Computed values

- W3MoSe2Te6 (space group P3m1): LDA+SOC theoretical direct band gap 0.184 eV
- CsHO (space group Cmc2_1, orthorhombic), +1.5% biaxial strain parallel to (001): DFT (LDA) theoretical direct band gap 3.687 eV
- Li5VO5 (space group C2/m, monoclinic), cell parameters taken from Li5NbO5: vdW-DF-cx theoretical direct band gap 1.680 eV
- Bi2Te3 (dibismuth tritelluride) (space group R3m, rhombohedral): HSE06+D3(BJ) theoretical direct band gap 0.703 eV [measured: Bi2Te3 (R-3m): smallest direct gap 0.18 eV]
- InAl4P4Sb (space group R3m, rhombohedral), +1.5% uniaxial deformation along [11-20]: DFT-HSE06 theoretical direct band gap 1.332 eV
- Bi3AsSe6 (space group R3m, rhombohedral), +2% biaxial strain parallel to (0001), zero out-of-plane strain: r2SCAN+D4 theoretical direct band gap 0.318 eV
- PtN2 (space group Pa-3): DFT-HSE06 theoretical direct band gap 2.931 eV
- La6MoO12 (space group R-3): optB88-vdW theoretical direct band gap 2.494 eV
- Ga2GeSe (space group I-42d, tetragonal): DFT-PBEsol theoretical direct band gap 0.333 eV
- CsRbCd2P2 (space group P4mm, tetragonal), +1.6% biaxial strain parallel to (001), zero out-of-plane strain: PBEsol0+SOC theoretical direct band gap 1.759 eV, E(ε) − E(0) 3.611 meV atom⁻¹, direction-averaged in-plane stress σ_ip (positive for tension) 1.246 GPa
- fluorite cadmium difluoride, -0.75% uniaxial deformation along [111]: DFT-PBEsol theoretical direct band gap 3.351 eV [measured: unstrained CdF2 (Fm-3m): smallest direct gap 8.4 eV]
- CdAlSbSe (space group R3m), -3% biaxial strain in the (0001) plane, other dimensions held: CAM-B3LYP theoretical direct band gap 3.771 eV, E(ε) − E(0) 22.83 meV atom⁻¹, direction-averaged in-plane stress σ_ip (positive for tension) -4.481 GPa
- Fr2NaTlF6 (space group Fm-3m, cubic): DFT-HSE06 theoretical direct band gap 5.560 eV
- Pt2Cl5F3 (space group Cm, monoclinic): DFT-HSE06 theoretical direct band gap 2.027 eV
- layered perovskite Rb2MgF4, +2% uniaxial deformation along [100]: DFT-HSE06 theoretical direct band gap 8.547 eV, E(ε) − E(0) 1.289 meV atom⁻¹, tension-positive uniaxial stress 1.219 GPa
- Ag2Ga2S3Te (space group C2, monoclinic), -3% biaxial strain parallel to (001): PBEsol+D3(BJ) theoretical direct band gap 0.902 eV
- SrCaMgTeO6 (space group Cm): HSEsol+SOC theoretical direct band gap 5.178 eV
- ordered In0.25Al0.75Se (space group P6_3mc, hexagonal): MS2 theoretical direct band gap 2.229 eV
- KSeO2H (space group P2_1/m, monoclinic): DFT-HSE06 theoretical direct band gap 4.068 eV, G_H 7.32 GPa, E_VRH 18.33 GPa, Poisson's ratio (Hill) 0.252, polycrystalline P-wave velocity 2.836 km/s, transverse acoustic velocity v_T in polycrystalline form 1.633 km/s
- Sr2LuAgF8 (space group I4/mmm, tetragonal): r2SCAN+D3(BJ)-ATM theoretical direct band gap 3.779 eV
- Ga3TeSe2 (space group Cm, monoclinic), +1% biaxial strain parallel to (001), zero out-of-plane strain: HSE06+D3(BJ) theoretical direct band gap 1.423 eV, E(ε) − E(0) 1.324 meV atom⁻¹, direction-averaged in-plane stress σ_ip (positive for tension) 0.800 GPa
- AgBGeO4 (space group I-4, tetragonal): DFT-r2SCAN theoretical direct band gap 2.725 eV
- Mg4Cd2TeSe5 (space group P1, triclinic), +2% uniaxial deformation along [001]: DFT-HSE06 theoretical direct band gap 2.606 eV
- Cs2AuAs (space group Cmcm, orthorhombic), +1.5% biaxial strain parallel to (001), zero out-of-plane strain: DD-RSH-CAM theoretical direct band gap 1.971 eV
- Cu2GaAlS4 (space group I-42m, tetragonal): GW (G0W0@r2SCAN) theoretical direct band gap 1.833 eV
- perovskite potassium metatantalate, -1.2% uniaxial deformation along [001]: GW (G0W0@PBE) theoretical direct band gap 4.117 eV [measured: unstrained KTaO3 (Pm-3m): smallest direct gap 4.15 eV (295 K, spectroscopic ellipsometry)]
- Sr4Sb2O (space group I4mm, tetragonal), +2% strain along the [001] axis, no transverse cell relaxation: DFT-HSE06 theoretical direct band gap 1.687 eV
- C2INO (space group P-1, triclinic), pressure: 4 GPa: rVV10 theoretical direct band gap 0.918 eV
- AgAlSTe (space group I2_12_12_1, orthorhombic): evGW@r2SCAN theoretical direct band gap 2.453 eV
- ordered Cd0.75Zn0.25O (space group Cmmm, orthorhombic): DFT-HSE06 theoretical direct band gap 0.888 eV [measured: Cd0.75Zn0.25O (alloy, Fm-3m): optical gap 2.8 eV]
- CuScO2 (copper scandium oxide) (space group Pna2_1, orthorhombic): DFT-PBEsol theoretical direct band gap 1.431 eV [measured: CuScO2 (3-layer polytype, R-3m): optical gap 3.88 eV (powder, UV-vis absorption spectra)]
- BaSeWO6 (space group P3, trigonal): DFT-HSE06 theoretical direct band gap 4.774 eV